YbCoIn5 (P4/mmm): theory against experiment

Debye temperature: calculated: r²SCAN 249 K | lab: 216 K (single crystal, calorimetric, T^3 term of heat-pulse specific heat below about 6 K)
Lattice constant a: calculated: r²SCAN 4.537 Å; GGA-PBEsol 4.498 Å | lab: 4.559 Å (diffraction)
Volume: calculated: r²SCAN 21.91 Å³/atom; MACE-MPA-0 (machine-learned potential) 22.97 Å³/atom; GGA-PBEsol 21.37 Å³/atom | lab: 22.07 Å³/atom (diffraction)
Lattice constant c: calculated: r²SCAN 7.434 Å; GGA-PBEsol 7.391 Å | lab: 7.433 Å (diffraction)
Band gap: calculated: r²SCAN 0.00 eV | lab: 0 eV (a metal, no gap)